r²SCAN+U predicts that K2CoPdF6 (space group P4/mmm) has a mass density of 4.09 g/cm^3.
r²SCAN+rVV10 predicts that KAsTeO₆ (space group P312) has a volume of 14.4 Å3/atom.
DFT-r2SCAN gives inverse Heusler Mn₂CoSi a maximum local moment m_max of 3.08 μ_B, a saturation magnetisation μ_0M_s of 0.78 T and an unsigned degree of spin polarisation at EF of 100 %.
DFT-PBE predicts that ZrVF₆ (space group Fm-3m) has a ΔHf of -3.30 eV/atom.
r²SCAN+U+rVV10 predicts that Fe3O2Br5 (space group Cmcm) has a mass density of 3.62 g/cm^3.
DFT-r2SCAN gives UOs (space group I2₁3) a shear elastic modulus of 21 GPa and an E-modulus of 62 GPa.
HSE06+D3 gives rock-salt europium(II) sulfide a volume of 25.1 Å3/atom. In the lab, it shows a volume of 26.58 Å³/atom (diffraction).
r²SCAN+rVV10 predicts that lithium monosilicide (space group I4₁/a) has a volume of 15.5 Å3/atom. In the lab, it shows a volume of 15.70 Å³/atom (293 K, diffraction).
DFT-r2SCAN predicts that AuP (space group Imma) has a mass density of 8.29 g/cm^3, an energy relative to competing phases of -19 meV per atom and a crystal binding energy relative to isolated atoms of 3.56 eV/atom.
PBEsol+DMFT at 600 K with a fixed double counting predicts that RbV₃Sb₅ (space group P6/mmm) (double counting: fixed, kelvin: 600) has a spectral weight on magnetic ions normalised to the total at the poorer edge of the DMFT energy gap, assigned 0 if there is no gap or a broad band sets it of 0.0 %.
DFT-r2SCAN predicts that Mg3(PO4)2 (space group R-3m) has a total magnetic moment per atom of 0.00 μB/atom.
DFT-r2SCAN predicts that FeBeSi (space group I4mm) has a ΔHf of -0.25 eV/atom.
DFT-PBE predicts that Ce2SbP (space group R-3m) has a total magnetic moment per atom of 0.37 μB/atom.
DFT-PBE gives tellurium (space group I4/mmm) a volume of 32.5 Å3/atom. Experiment gives Te (P3121) a volume of 33.94 Å³/atom (diffraction).
DFT-PBE gives ErSF (space group P6₃mc) a ΔHf of -2.98 eV/atom.
r²SCAN+U predicts that spinel CdFe2O4 (space group Fd-3m) has an E_AFM − EFM at the same geometry of -21.0 meV per magnetic atom, a change in the magnetic energy difference (antiparallel minus parallel) per 1% volume increase of 1.21 meV per magnetic atom, a (V_↑↑ − V_↑↓)/V_↑↓ of 0.27 %, a ratio of local moment magnitudes in the ferromagnetic state to those in the antiferromagnetic state of 1.01, a percentage loss of antiferromagnetic stabilisation energy (vs FM) under 1% tensile volumetric strain of 5.8 % and an energy of the ferromagnetic state relative to the antiferromagnetic state at the same geometry of 21 meV per magnetic atom.
r²SCAN+rVV10 gives KZnBi2 (space group I4/mmm) a shear elastic modulus of 13 GPa and an E-modulus of 34 GPa.
DFT-PBE gives barium rhodate (space group P6₃/mmc) a total magnetic moment per atom of 0.00 μB/atom.
DFT-r2SCAN predicts that spinel silver(I) tungstate has a ΔHf of -1.39 eV/atom. Experimentally, Ag2WO4 (phase not stated) has a formation enthalpy of -221.2 kcal/mol (298 K).
r²SCANh predicts that PtSiS (space group P21) has a ΔHf of -0.83 eV/atom.
DFT-r2SCAN gives sodium selenate (space group Fd-3m) a ΔHf of -1.44 eV/atom. As measured, Na2SeO4 (Fddd) has a formation enthalpy of -258 kcal/mol (298 K).
an optimally tuned hybrid (PBE-based, with a spin-orbit correction) gives cristobalite-type BAsO4 (space group I-4) a calculated Eg^dir − Eg (optimally tuned hybrid) of 0.46 eV.
derived from the RPA on formation and cohesion (on PBEsol's orbitals) predicts that SrMgVN₃ (space group P2₁) has a RPA formation energy per N atom of -2.05 eV.
DFT-PBE gives Na2B4O7 (space group P312) a volume of 9.7 Å3/atom. When Na2B4O7 (P-1) is measured, the volume is 11.34 Å³/atom (298 K, diffraction).
r²SCAN+U predicts that Cs₂RbCeI₆ (space group I4/m) (remark: the magnetic order is undecided) has a total magnetic moment per atom of 0.10 μB/atom.
DFT-r2SCAN gives CoNi (space group P4/nmm) a mass density of 9.17 g/cm^3, an energy relative to competing phases of 14 meV per atom, a crystal binding energy relative to isolated atoms of 4.69 eV/atom and a DOS at the Fermi level of 0.81 per eV per atom.
DFT-r2SCAN predicts that rhombohedral lanthanum cobalt oxide has a mass density of 7.41 g/cm^3. When it is measured, the density is 7.3 g/cm³ (perovskite, from unit-cell volume).
DFT-r2SCAN predicts that LiPdGa₂ (space group Fm-3m) has a volume of 14.3 Å3/atom. Experiment gives it a volume of 13.87 Å³/atom (diffraction).
the learned potential PET-MAD, at its own relaxed structure and not DFT's predicts that Ca₂Tc₃Rh₃B₄ (space group P6/mmm) has an equilibrium volume predicted by a machine-learned interatomic potential of 13.28 Å3/atom, an E_f (MLIP energies, MLIP-relaxed geometries) of -0.387 eV/atom and a ML-potential decomposition energy (negative if stable, all structures relaxed with the same potential) of 166 meV per atom.
r²SCAN+U gives manganese dioxide (space group P-3m1) a volume of 9.3 Å3/atom. In the lab, MnO2 (P42/mnm) shows a volume of 9.26 Å³/atom (diffraction).
DFT-HSE06 gives tellurium dioxide (space group P2₁) a calculated minimum direct band gap of 4.91 eV, a calculated Eg^SOC of 4.69 eV, a mass density of 5.40 g/cm^3 and an energy relative to competing phases of 32 meV per atom. Experiment gives TeO2 (alpha-TeO2 (paratellurite), P41212) a smallest direct gap of 3.79 eV (powder, diffuse reflectance spectroscopy). Experiment gives TeO2 (amorphous) an optical gap of 3.44 eV. Experiment gives TeO2 (tetragonal, P41212) a density of 6.018 g/cm³ (298 K, X-ray density).
r²SCAN+rVV10 gives cesium hexachloroniobate(V) (space group R-3m) a volume of 29.3 Å3/atom.